First-principles data

Task: estimate the sX-LDA result for In4Al2P3Sb3 [P3m1, No. 156].
Answer: calculated band gap Eg 0.0 eV

Q: What does PBEsol give for Ti6MoW3Al2 [I4mm, No. 107]?
A: The bulk modulus B is 162 GPa.

Task: estimate the PET-MAD-S 1.6 (machine-learned potential) result for Pb2BiInS5 [Cmc21, No. 36] (remark: doubtful: it relaxed to a cell whose proportions differ from the given one's by over 8%).
Answer: lowest zone-centre optic mode frequency (negative when imaginary) 15.78 cm-1

Q: What does r²SCAN give for GaAlN2 [R3m] (+2% biaxial strain in the (10-10) plane, other dimensions held)?
A: The lowest zone-centre optic mode frequency (negative when imaginary) is 117.8 cm-1, the ⟨ε∞⟩ is 4.927 and the mean long-wavelength refractive index is 2.220.
Measurements on Al0.5Ga0.5N (alloy, P63mc) find an electronic permittivity of 4.4 (film, in the basal plane, infrared ellipsometry).

Task: estimate the PBEsol result for ordered Mg0.25Zn0.75Te [P-4m2, No. 115] (remark: without LO-TO splitting).
Answer: highest Γ-point phonon frequency 291 cm-1

Q: What does WC give for ordered Cd0.6Zn0.4Te [R3m, No. 160]?
A: The calculated band gap Eg is 0.7 eV.
As measured, Cd0.6Zn0.4Te (alloy, F-43m) has a band gap of 1.84 eV (film, 4.5 K, exciton photoluminescence plus binding energy).

Q: What does GFN1-xTB (tight binding) give for Al5P3As2 [I-4m2]?
A: The lowest zone-centre optic mode frequency (negative when imaginary) is 63.72 cm-1.

Q: What does DSH give for Sn3MgO4 [Amm2, No. 38]?
A: The calculated band gap Eg is 1.7 eV.

Q: What does PBEsol give for NaK3Br4 [Cmmm]?
A: The shear sound speed (polycrystalline) is 1.733 km/s and the elastic Debye temperature θD is 179.5 K.

Q: What does r²SCAN give for Mg7S2Se2Te3 [C2/m, No. 12]?
A: The D_calc is 4.154 g cm⁻³, the ⟨dNN⟩ is 2.717 angstrom, the lattice constant a is 17.39 angstrom, the cell parameter along the b axis is 3.940 angstrom, the c-axis length is 9.770 angstrom and the β (conventional cell) is 112.2 deg.

Task: estimate the HSE06 result for HfPtNiZn [F-43m].
Answer: lowest zone-centre optic mode frequency (negative when imaginary) 101.0 cm-1

Q: What does MACE-MPA-0 (machine-learned potential) give for Ta2W7 [P-3m1, No. 164]?
A: The lowest zone-centre optic mode frequency (negative when imaginary) is 109.2 cm-1.

Q: What does HSE06 give for In4AlAs3Sb2 [Imm2, No. 44]?
A: The calculated minimum direct band gap is 0.426 eV and the direction-averaged hole mass mh (harmonic mean) is 0.080 m_0.

Task: estimate the r²SCAN result for Y3Lu3Ru4In2 [I4/mmm, No. 139].
Answer: cell volume per atom 21 Å^3/atom

Q: What does PBEsol give for CaZrIr [P4/nmm, No. 129]?
A: The DOS within ~0.2 eV of EF is 1.086 states/eV per atom, the Hill-averaged shear modulus GH is 18.78 GPa, the Young's modulus E in the Hill approximation is 52.00 GPa, the c11 is 131.2 GPa, the c12 is 61.54 GPa and the c13 is 55.78 GPa.

Q: What does SevenNet-l3i5 (machine-learned potential) give for LaPbO2Cl [I4mm, No. 107]?
A: The bulk modulus B is 26 GPa.